First-principles data

* Zr₄PdLi (space group #123): DFT (r2SCAN) calculated band-gap energy 0.00 eV
* Zr₃V₂Zn (space group #123): hybrid DFT (HSE06) (remark: not the ground state; doubtful: it relaxed to a cell whose proportions differ from the given one's by over 8%) calculated band-gap energy 0.00 eV
* PdB₂O₄ (space group #15): vdW-DF2 density of states N(E) averaged over approximately EF ± 0.4 eV 0.353 states/eV per atom
* Cs2Nb2TeSSe4 (space group P1): hybrid DFT (HSE06) mean atomic volume 35.6 Å³/atom
* GeSb₄Se₇ (space group #164), +1.5% shear, axes [11̄00] and [0001]: r2SCAN+rVV10 (remark: without LO-TO splitting) highest optical phonon frequency at Γ 212 cm⁻¹
* TiRu₂RhAl₂ (space group #65), +1.2% [010] uniaxial strain: DFT-PBEsol wavenumber of the lowest-lying optical phonon at the Brillouin zone centre (negative if imaginary) 131.5 cm⁻¹
* Ta3TiW4 (space group Cmmm): optB88-vdW (remark: doubtful: it includes the strain energy of another functional's geometry) formation energy per atom -0.06 eV atom⁻¹
* Sn₂ZnO₃ (space group #11): hybrid DFT (HSE06) wavenumber of the lowest-lying optical phonon at the Brillouin zone centre (negative if imaginary) -47.28 cm⁻¹
* CrFeB₈ (space group #10): DFT (LDA) density of states N(E) averaged over approximately EF ± 0.4 eV 0.267 states/eV per atom
* CuInSn (space group #46): DFT (r2SCAN) mean atomic volume 20.0 Å³/atom
* Re₃SnGe₂ (space group #191): DFT-PBEsol G_VRH 66.93 GPa, Hill-averaged Young's modulus 180.5 GPa, C11 328.0 GPa, C12 219.5 GPa, C13 105.2 GPa, C33 295.7 GPa
* CuIn2PSe2 (space group I-4m2), at 2 GPa: DFT (r2SCAN) mean atomic volume 24.3 Å³/atom
* CaSn₂Bi (space group #123): DFT-PBEsol (remark: without LO-TO splitting) highest optical phonon frequency at Γ 173 cm⁻¹
* TlF (space group #129), under 0.5 GPa: rVV10 (remark: without LO-TO splitting) highest optical phonon frequency at Γ 201 cm⁻¹
* Lu₃GaN (space group #221), same cell size and shape as Sc₃GaN: hybrid DFT (HSE06) calculated band-gap energy 0.00 eV
* HfAlC₂ (space group #123), +2.4% strain along the [001] axis, no transverse cell relaxation: DFT (r2SCAN) average nearest-neighbour interatomic distance 2.263 Å, minimum distance from C to its nearest neighbors 2.263 Å, maximum distance from C to its first-shell neighbors 2.282 Å
* Ta2WRu (space group F-43m): PBEsol+DMFT long-time d-shell moment in the paramagnet (maximum over sites) 0.105 μB, highest instantaneous on-site magnetic moment of the d electrons 1.543 μB, quasi-particle mass in units of the bare band mass 1.064
* BaSrPt2Ge6 (space group Amm2): MS-PBEl formation energy per atom -0.69 eV atom⁻¹
* YAl₂GaN₄ (space group #25): PET-MAD-S 1.6 (machine-learned potential) formation energy per atom -1.29 eV atom⁻¹
* Sc₂HfRu₂ (space group #164): MACE-MPA-0 (machine-learned potential) wavenumber of the lowest-lying optical phonon at the Brillouin zone centre (negative if imaginary) 112.7 cm⁻¹
* Sb2Se2Te (space group R3m), -2.4% uniaxial strain along [1-100]: rVV10 mean atomic volume 29.8 Å³/atom [measured: unstrained Sb2Se2Te (R3m): volume 28.79 Å³/atom (diffraction)]
* Hg2GeTe4 (space group I-4): DFT-PBEsol formation energy per atom -0.10 eV atom⁻¹
* Ba₂MgAl₇ (space group #115), same cell size and shape as Ba₂ZnAl₇: DFT (r2SCAN) (remark: doubtful) density of states N(E) averaged over approximately EF ± 0.2 eV 0.256 states/eV per atom
* Pt₄Al₃Ga (space group #229): DFT (r2SCAN) (remark: doubtful: the cell and its end members may not have kept one structure) enthalpy of mixing ΔH_mix from the Pm3̄m end members PtAl and PtGa 7.011 meV atom⁻¹